compound & symmetry & system & method & remark & result & measured \\
\hline
bismuth oxyselenide (Bi$_2$O$_2$Se) & C2/c, monoclinic & (001) facet, 11.5-Å-thick slab & GW (G0W0 from PBEsol) & - & theoretical band gap 2.92 eV & - \\
Nb$_3$MoCo$_2$Cu$_2$ & P4mm, tetragonal & - & hybrid DFT (HSE06) & - & theoretical band gap 0.00 eV & - \\
GdFeC$_2$ & Amm2, orthorhombic & - & DFT (PBEsol) & doubtful & cell length a 3.672 Å; lattice parameter b 4.508 Å; unit cell dimension c 5.824 Å; density ρ 8.168 g/cm^3; average nearest-neighbor distance 1.826 Å; shortest interatomic distance 1.405 Å & a = 3.69, b = 4.559, c = 6.007 Å (polycrystal, powder diffraction, on the paper's own axes) \\
CoNiIn6 & Pmn21 & - & DFT-LDA & doubtful: it includes the strain energy of another functional's geometry & alloy formation enthalpy from the P42/mnm parent compounds CoIn$_3$ and NiIn$_3$ 1.049 meV/atom & - \\
CdZn$_3$S$_3$Te & Cm, monoclinic & - & DFT (r2SCAN) & - & average volume per atom 23.1 Å3/atom & - \\
Hf$_3$NbAl$_8$ & Cm, monoclinic & Zn replacing Al (site 2 of 4), 1-in-24 replacement & DFT (PBEsol) & - & density of states within about 0.4 eV of the Fermi energy 0.386 states/eV per atom & - \\
(110) Mn$_2$CoSn surface & F-43m, cubic & 4.2-Å-thick slab & DFT (PBEsol) & doubtful: the cells may be in different spin or electronic states, so their differences needn't come from the stated change & surface energy γ 1.71 J m-2 & - \\
TaNbAsP & Cc, monoclinic & Pb replacing As (site 1 of 2), 1-in-8 replacement & PET-MAD-S 1.6 (machine-learned potential) & - & energy of substitution 3.16 eV & - \\
Sn$_2$Si$_4$CGe$_5$ & R3, rhombohedral & - & hybrid DFT (HSE06) & - & density of states within about 0.4 eV of the Fermi energy 0.043 states/eV per atom & - \\
monocalcium aluminate (CaAl$_2$O$_4$) & P2$_1$/m, monoclinic & Hf replacing Al (site 2 of 2), 1-in-8 replacement & DFT (r2SCAN) & - & energy of substitution 3.05 eV & - \\
Y$_3$CuAl$_3$Ge$_2$ & P-62m, hexagonal & - & DFT (PBEsol) & - & average volume per atom 19.2 Å3/atom & - \\
epsilon-tantalum mononitride & P-62m, hexagonal & Ag replacing Ta (3-fold site), 1-in-18 replacement & DFT (PBEsol) & - & density of states within about 0.4 eV of the Fermi energy 0.201 states/eV per atom & - \\
PtBiS & P213 & (001) surface, 12.6 Å film & DFT (r2SCAN) & - & density of states within about 0.2 eV of the Fermi energy 0.238 states/eV per atom & - \\
ZrVB$_4$ & P6/mmm, hexagonal & Hf replacing Zr, 1-in-4 replacement & OFR2 & - & 589 nm reflectivity 51.79 %; refractive index at 589 nm 2.725; extinction coefficient at 589 nm 2.955; refractive index at 193 nm 2.219; extinction coefficient at 193 nm 1.696 & - \\
Hf$_2$PSe & R3m, rhombohedral & As replacing P, As doping level: 25% & DFT (PBEsol) & - & density of states within about 0.4 eV of the Fermi energy 0.585 states/eV per atom & - \\
(11-20) GaAl$_4$AsSb$_4$ surface & R3m, rhombohedral & 6.4-Å-thick slab & DFT (r2SCAN) & - & E$_{vac}$ − E$_{CBM}$ 4.82 eV & - \\